First-principles data

| Crystal | Symmetry | Case | Theory | Remark | Result | experiment |
|---|---|---|---|---|---|---|
| BaAu₅ | P6/mmm, no. 191 | - | DFT (LDA) | - | density of states within about 0.4 eV of the Fermi energy 0.387 states/eV per atom | - |
| B1 hafnium mononitride | - | - | DFT-PBE | - | density of states within about 0.4 eV of the Fermi energy 0.287 states/eV per atom | - |
| Ti₇WC₄ | R3m, no. 160 | V_C× defect (next to 5 Ti and 1 W), 24-atom cell | DFT-r2SCAN | - | density of states within about 0.4 eV of the Fermi energy 0.657 states/eV per atom | - |
| Ba₂LiOsO₆ | Fm3̄m, no. 225 | - | DFT (LDA) | doubtful | density of states within about 0.4 eV of the Fermi energy 0.371 states/eV per atom | - |
| GeGa2Te4 | - | neutral Ga vacancy (site 1 of 2) in a sheet, 28-atom cell | DFT-PBE | - | density of states within about 0.4 eV of the Fermi energy 0.407 states/eV per atom | - |
| IrTe2 | C2/m | Al substituting for Ir, under +0.75% of biaxial strain in the (11-20) plane, 25% Al | optB88-vdW | - | density of states within about 0.4 eV of the Fermi energy 0.543 states/eV per atom | - |
| HfTa2NbO8 | Imm2 | - | DFT-r2SCAN | - | density of states within about 0.4 eV of the Fermi energy 0.298 states/eV per atom | - |
| HfTaZr₂Fe₈ | P3m1, no. 156 | - | DFT-PBEsol | - | density of states within about 0.4 eV of the Fermi energy 1.118 states/eV per atom; spin polarization near EF -10.40 %; maximum spin magnetic moment on a single atom 1.546 μB; HfZrFe₄–TaZrFe₄ mixing energy (P6̄m2 endmembers as reference) 3.339 meV per atom | - |
| fluorite-type cobalt disilicide | Fm3̄m, no. 225 | As_Si defect, 1 in 16 | revTPSS | - | density of states within about 0.4 eV of the Fermi energy 0.333 states/eV per atom | - |
| Co₃Ge₂ | P6̄m2, no. 187 | As_Ge defect (8-fold site), 1 in 12 | DFT-PBE | - | density of states within about 0.4 eV of the Fermi energy 1.036 states/eV per atom; spin polarization near EF -43.06 %; net magnetic moment of the simulation cell (spin only) 13.35 μB; maximum spin magnetic moment on a single atom 0.962 μB | - |
| FePt₂Ni | P4/mmm, no. 123 | Ga_Ni defect, 1 in 8 | DFT (LDA) | not the ground state | density of states within about 0.4 eV of the Fermi energy 1.001 states/eV per atom; spin polarization near EF -43.72 %; maximum spin magnetic moment on a single atom 3.014 μB | - |
| germanium-I | - | Sb_Ge defect, 1 in 32 | DFT-PBE | - | density of states within about 0.4 eV of the Fermi energy 0.135 states/eV per atom | - |
| FeB-type titanium monosilicide | - | - | PW91 | - | density of states within about 0.4 eV of the Fermi energy 0.429 states/eV per atom | - |
| B1 scandium monosulfide | - | P_S defect, 1 in 16 | DFT-r2SCAN | - | density of states within about 0.4 eV of the Fermi energy 0.506 states/eV per atom | - |
| LiSr₂Ge₃ | Pnnm, no. 58 | V_Sr× defect (11-fold site), 48-atom cell | DFT-PBEsol | - | density of states within about 0.4 eV of the Fermi energy 0.273 states/eV per atom | - |
| GaAlNP | Pmm2, no. 25 | Cd_Ga defect, 1 in 8 | DFT-r2SCAN | - | density of states within about 0.4 eV of the Fermi energy 0.106 states/eV per atom | - |
| TaMoS₂Se₂ | R3m, no. 160 | - | optB88-vdW | - | density of states within about 0.4 eV of the Fermi energy 0.349 states/eV per atom | - |
| SnGe | P63mc | As substituting for Ge, 1 in 18 | DFT-PBEsol | doubtful | density of states within about 0.4 eV of the Fermi energy 0.148 states/eV per atom | - |
| rhombohedral antimony | - | Pb_Sb defect, 1 in 32 | DFT (LDA) | doubtful | density of states within about 0.4 eV of the Fermi energy 0.223 states/eV per atom | - |
| Na2AuSn | F-43m | neutral Au-on-Na antisite (next to 4 Na and 4 Sn), 32-atom cell | WC | - | density of states within about 0.4 eV of the Fermi energy 0.309 states/eV per atom | - |
| LaNdH₆ | R3̄m, no. 166 | Ba_Nd defect, 1 in 4 | WC | - | density of states within about 0.4 eV of the Fermi energy 0.852 states/eV per atom; spin polarization near EF 95.40 %; net magnetic moment of the simulation cell (spin only) 8.941 μB; maximum spin magnetic moment on a single atom 3.102 μB | - |
| TiMoN | I4̄m2, no. 119 | C_N defect (next to 2 Mo and 4 Ti), under +0.8% of biaxial strain in the (001) plane, 10% C | DFT-PBE | - | density of states within about 0.4 eV of the Fermi energy 0.666 states/eV per atom | - |
| ZrMoN2 | P-6m2 | - | DFT-PBE | - | density of states within about 0.4 eV of the Fermi energy 0.531 states/eV per atom | - |
| TaW₃S₆Te₂ | P3m1, no. 156 | - | DFT-PBEsol | doubtful | density of states within about 0.4 eV of the Fermi energy 0.260 states/eV per atom | - |
| Sn₂GeTe₆ | - | ultrathin sheet | DFT-r2SCAN | - | density of states within about 0.4 eV of the Fermi energy 0.492 states/eV per atom | - |
| NiAs-type AlAs | P63/mmc | - | revPBE+D3(BJ) | doubtful | density of states within about 0.4 eV of the Fermi energy 0.213 states/eV per atom | - |
| Si6CGe5 | Cm | Ga substituting for Si (site 3 of 6), 1 in 18 | DFT-PBEsol | - | density of states within about 0.4 eV of the Fermi energy 0.115 states/eV per atom | - |
| Ti (titanium) | Cmcm, no. 63 | - | DFT-PBEsol | - | density of states within about 0.4 eV of the Fermi energy 1.203 states/eV per atom; polarization-averaged intraband plasma energy 3.930 eV; mean ρ0 × λ over crystal directions 11.48 10⁻¹⁶ Ω m² | Ti (P63/mmc): plasma energy = 2.52 eV (Drude fit by eye to infrared optical constants) |
| dhcp aluminum | - | V_Al× defect (site 1 of 2), 36-atom cell | AM05 | - | density of states within about 0.4 eV of the Fermi energy 0.421 states/eV per atom | - |
| Mg₃Sn | P6₃/mmc, no. 194 | - | DFT-PBEsol | - | density of states within about 0.4 eV of the Fermi energy 0.425 states/eV per atom | - |
| TiMoS₂Te₂ | P6̄m2, no. 187 | - | DFT (LDA) | doubtful | density of states within about 0.4 eV of the Fermi energy 0.585 states/eV per atom | - |
| TiMoGe₂Si₂ | C2, no. 5 | - | DFT (LDA) | - | density of states within about 0.4 eV of the Fermi energy 0.401 states/eV per atom | - |